First-principles data

Sr3SiS (#156) by DFT-r2SCAN => theoretical minimum direct band gap 0.930 eV
In3AlGa2Se6, free-standing 2D crystal, +2.4% in-plane biaxial strain by HSE06@PBE => theoretical minimum direct band gap 2.182 eV
Mg4Se3S (#221), +3.6% shear deformation between [001] and [110] by rev-vdW-DF2 => theoretical minimum direct band gap 1.799 eV
Na4LiBr5 (#139) by DFT-r2SCAN => theoretical minimum direct band gap 5.014 eV
W3MoO12 (#99) by DFT-PBEsol => theoretical minimum direct band gap 0.317 eV
cubic aluminium phosphide by DFT-r2SCAN => theoretical minimum direct band gap 3.940 eV; vs expt.: smallest direct gap 3.62 eV (zincblende, 298 K)
PbSi3C4 (#156) by HSEsol => theoretical minimum direct band gap 2.104 eV
Si3GeO8 (#123) by HSE06@PBE => theoretical minimum direct band gap 2.263 eV
wurtzite gallium(III) arsenide, -0.75% isotropic strain within the (0001) plane by DFT-HSE06 => theoretical minimum direct band gap 1.330 eV; vs expt.: unstrained GaAs (F-43m): band gap 1.43 eV (bulk)
ScSbSe2Te, free-standing 2D crystal by DFT-PBEsol => theoretical minimum direct band gap 0.587 eV
rock-salt strontia (#225) by DFT (LDA) => theoretical minimum direct band gap 3.168 eV; vs expt.: smallest direct gap 5.79 eV (NaCl structure, 2 K, at X)
YScGa2N4 (#166) by DFT-PBEsol => theoretical minimum direct band gap 1.014 eV
Al8As7Sb (#6) by DFT (LDA) => theoretical minimum direct band gap 1.117 eV
CaPbHf2O6 (Pmm2) by PBE0@PBE => theoretical minimum direct band gap 5.396 eV
Cs2NaInI6 (#123) by DFT-HSE06 (remark: doubtful: the step to a band edge, which was taken from another method's bands, may not hold here) => theoretical minimum direct band gap 0.805 eV
BN (boron nitride) (#187) by GFN1-xTB (tight binding) => theoretical minimum direct band gap 3.972 eV; vs expt.: BN (hexagonal (layered), P63/mmc): smallest direct gap 6.42 eV (film, 300 K, photocurrent excitation spectroscopy)
In3GaAl2N6 (P3m1), +1.6% uniaxial strain along [11-20] by DFT-PBE => theoretical minimum direct band gap 0.321 eV
rutile titania (#136), uniaxially strained by +2% along [100] by DFT-r2SCAN => theoretical minimum direct band gap 2.422 eV; vs expt.: unstrained TiO2 (rutile, P42/mnm): smallest direct gap 3.2 eV
wurtzite aluminium arsenide (#186) by DFT (LDA) => theoretical minimum direct band gap 1.731 eV; vs expt.: AlAs (F-43m): smallest direct gap 3.1 eV
BaSnHf2O6 (#123) by HSE06@PBE => theoretical minimum direct band gap 4.270 eV
rock-salt CsCl (Fm-3m), -2% uniaxial strain along [110] by GW (G₀W₀@PBE) => theoretical minimum direct band gap 7.611 eV; vs expt.: unstrained CsCl (CsCl type, Pm-3m): band gap 8.3 eV (mostly low-temperature values)
Al2PAs (#156) by HSE03 => theoretical minimum direct band gap 2.444 eV
HfZr2S6 (#164), +0.75% shear deformation between [1-100] and [11-20] by optB88-vdW => theoretical minimum direct band gap 1.495 eV
NaTcO4 (I41/a), at 3 GPa by DFT-HSE06 => theoretical minimum direct band gap 4.037 eV
Ga2B2N3P (Amm2) by HSE06@PBE => theoretical minimum direct band gap 1.578 eV
Ti2SiO6 (C2) by DFT-HSE06 => theoretical minimum direct band gap 5.460 eV
SnSiGe2O8 (#10), +1.12% shear deformation between [001] and [010] by DFT (LDA) => theoretical minimum direct band gap 2.064 eV
2H-carborundum, initial structure: wurtzite by DFT-HSE06 => theoretical minimum direct band gap 5.048 eV; vs expt.: SiC (cubic, F-43m): smallest direct gap 6.0 eV (300 K)
TiSiO4 (Cmmm), on the lattice of SnSiO4 by GW (G₀W₀@LDA) => theoretical minimum direct band gap 2.635 eV
Sr2SnZrO6 (#123) by HSE06@PBE => theoretical minimum direct band gap 4.405 eV
InSbSeTe2, free-standing 2D crystal by HSE06@PBE => theoretical minimum direct band gap 1.278 eV
MgCdZn2O4 (Amm2), +2.25% shear strain between [001] and [010] by PBE0@PBE => theoretical minimum direct band gap 3.045 eV